Heusler FeCo2Ge (Fm-3m), at 2.5 GPa / LDA / mean Fermi velocity ⟨vF⟩: 2.444 10⁵ m/s / largest local spin magnetic moment μ_spin: 2.734 μ_B
RuTiSr2O6 (P4/mmm, No. 123), -2.25% biaxial strain in the (001) plane, other dimensions held / GGA-PBEsol (remark: doubtful) / spin polarisation near the Fermi level: 15.98 % / largest local spin magnetic moment μ_spin: 0.256 μ_B
KScHg2F8 (Cm) / PET-MAD-S 1.6 (machine-learned potential) / lowest zone-center optical phonon frequency (negative if imaginary): 11.59 cm⁻¹
PtVSi (F-43m, No. 216) / GGA-PBE / calculated bandgap energy: 0.00 eV
Al2AsN (P4/mmm, No. 123), -1.5% uniaxial strain along [100] / LDA / volume per atom: 13.2 A^3/atom
Zn2CdTe3 (P3m1, No. 156), +2% uniaxial strain along [1-100] / HSE06@PBE / calculated Eg^dir: 1.394 eV
tetragonal perovskite VPbO3, spins alternating (100) planes / GGA-PBEsol / largest local spin magnetic moment μ_spin: 0.622 μ_B / energy relative to the solution obtained from ferromagnetic initial spins: -0.15 meV per V atom
InTe (C2/m) / r²SCAN+rVV10 / calculated bandgap energy: 0.33 eV; vs experimental value: InTe (I4/mcm): band gap = 0.22 eV (polycrystal, optical absorption)
Au2Ti (I4/mmm, No. 139), +1.6% biaxial strain in the (001) plane, other dimensions held / GGA-PBE / DOS near EF (about ±0.2 eV): 0.579 states/eV per atom / mean Fermi velocity ⟨vF⟩: 2.177 10⁵ m/s / spin polarisation near the Fermi level: 41.76 % / largest local spin magnetic moment μ_spin: 0.269 μ_B
Pd3Ti3GeSi2 (P-62m, No. 189) / PET-OMat-S (machine-learned potential) / bulk modulus: 155 GPa
ordered GaP0.5As0.5 (R3m, No. 160), on the lattice of In2PAs / PET-OMAD-S (machine-learned potential) / lowest zone-center optical phonon frequency (negative if imaginary): 77.55 cm⁻¹
Al2NP (P3m1, No. 156), +2.4% uniaxial strain along [1-100] / GGA-PBEsol / total energy per atom referenced to zero strain: 3.976 meV atom⁻¹ / uniaxial stress (tension positive): 3.546 GPa
Mo4S4SeTe3 (P3m1, No. 156), +3% shear strain between [11-20] and [1-100] / r²SCAN+rVV10 / calculated bandgap energy: 0.00 eV
Co2GeSi (P21), -0.5% uniaxial strain along [001] / GGA-PBE / DOS near EF (about ±0.4 eV): 0.446 states/eV per atom / total energy per atom referenced to zero strain: 0.214 meV atom⁻¹ / uniaxial stress (tension positive): -1.191 GPa
SnZnPt6 (P4/mmm, No. 123), +1.2% uniaxial strain along [001] / GGA-PBE / volume per atom: 16.0 A^3/atom
PdFe6Mn (P4/mmm, No. 123) / GGA-PBE / volume per atom: 12.4 A^3/atom
TaWS4 (P-6m2), +0.5% biaxial strain in the (0001) plane / r²SCAN / DOS near EF (about ±0.2 eV): 0.376 states/eV per atom
Pb2ZrTiO6 (Pmm2), +0.5% biaxial strain in the (100) plane / LDA / total energy per atom referenced to zero strain: 0.468 meV atom⁻¹ / half-trace of the in-plane stress tensor (compression negative): 1.096 GPa
ordered Sn0.5Ge2.5N4 (F-43m, No. 216) / r²SCAN+rVV10 / calculated bandgap energy: 1.79 eV
SnHf2GeO8 (Cmmm, No. 65), -1.5% biaxial strain in the (010) plane / PET-MAD-S 1.6 (machine-learned potential) / volume per atom: 11.3 A^3/atom
H2CdO2 (Cm) / GGA-PBEsol / volume per atom: 9.8 A^3/atom; vs experimental value: volume = 9.85 Å³/atom (diffraction)
RuSe2 (P-3m1) / PBE+D3(BJ) / DOS near EF (about ±0.2 eV): 1.216 states/eV per atom / mean Fermi velocity ⟨vF⟩: 2.940 10⁵ m/s / arithmetic mean of the Voigt and Reuss shear moduli: 19.17 GPa / E_Hill: 52.74 GPa / ΔE relative to the pyrite structure: 321.3 meV atom⁻¹ / isotropic Poisson ratio (VRH): 0.376
VS2, 2D sheet / LDA (VWN) / total magnetic moment per atom: 0.21 μ_B/atom
Mg2Zn4Se3Te3 (P3m1) / RPBE+D3 / calculated bandgap energy: 0.80 eV